PET-OMAD-S (machine-learned potential) run on Ti2V2AlN3 (P63mc), at 4 GPa finished: volume per atom = 10.3 A^3/atom
rSCAN run on Al2PAs (#160), biaxially strained by +1% in the (0001) plane finished: volume per atom = 21.9 A^3/atom
CHGNet 0.3.0 (machine-learned potential) run on HfTiGe2Si2 (F222), -0.8% biaxial strain in the (010) plane finished: volume per atom = 16.4 A^3/atom
SevenNet-l3i5 (machine-learned potential) run on HfWTi2Si4 (Pm), +3% biaxial strain in the (010) plane finished: volume per atom = 15.6 A^3/atom
PET-OMAD-S (machine-learned potential) run on RbYS2 (#166), biaxially strained by -2% in the (11-20) plane finished: volume per atom = 25.7 A^3/atom [experiment: unstrained RbYS2 (R-3m): volume = 26.95 Å³/atom (302 K, diffraction)]
r²SCAN run on L10 FePt (#123), biaxially strained by -1% in the (001) plane finished: volume per atom = 13.8 A^3/atom [experiment: unstrained FePt (P4/mmm): volume = 13.70 Å³/atom (diffraction)]
PET-OMat-S (machine-learned potential) run on Ba2La2MnO6 (#139) finished: volume per atom = 17.7 A^3/atom
PET-MAD-S 1.6 (machine-learned potential) run on YScAl2N4 (#65), 8 GPa finished: volume per atom = 10.6 A^3/atom
PBE run on rock-salt KCl (Fm-3m) finished: volume per atom = 32.5 A^3/atom [experiment: volume = 31.08 Å³/atom (298 K, diffraction)]
PBE run on InGaNSb (#156) finished: volume per atom = 22.4 A^3/atom
PBEsol run on Hf2NbO6 (#164), ε_[1-100] = +0.75%, uniaxial finished: volume per atom = 10.4 A^3/atom
r²SCAN run on Y4MgZnS8 (#216) finished: volume per atom = 24.1 A^3/atom
rev-vdW-DF2 run on Ga3B3N4P2 (#156), 1.5 GPa finished: volume per atom = 11.6 A^3/atom
LDA run on Zr5C2N3 (#166) finished: volume per atom = 11.9 A^3/atom
PET-OMAD-S (machine-learned potential) run on BaAu5 (#191), ε_[1-100] = +1.5%, uniaxial finished: volume per atom = 21.5 A^3/atom [experiment: unstrained BaAu5 (P6/mmm): volume = 21.23 Å³/atom (diffraction)]
SevenNet-l3i5 (machine-learned potential) run on tetragonal CsO2, biaxially strained by -1% in the (001) plane finished: volume per atom = 24.0 A^3/atom [experiment: unstrained CsO2 (I4/mmm): volume = 24.55 Å³/atom (diffraction)]